DFT results

Q: What does GGA-PBE give for the copper cadmium titanium telluride Cu₂CdTiTe₄ [I4̄2m, no. 121] (remark: doubtful)?
A: The CBM effective mass is 0.76 mₑ.

Q: What does MACE-MPA-0 (machine-learned potential) give for Ga [Cmce, no. 64] (+0.8% uniaxial strain along [010])?
A: The V/N is 20.3 Å³ per atom.
When unstrained Ga (Cmce) is measured, the volume is 19.59 Å³/atom (diffraction).

Q: What does GGA-PBE give for the tantalum cobalt nickel silicide TaCoNiSi₂ [I4̄m2, no. 119]?
A: The N(E) within ~0.2 eV of EF is 0.667 states/eV per atom.

Task: estimate the r²SCAN result for the copper indium oxide CuInO₂ [R3m, no. 160] (on the lattice of CuGaO2).
Answer: N(E) within ~0.2 eV of EF 0.368 states/eV per atom and mean Fermi velocity ⟨vF⟩ 1.970 10⁵ m/s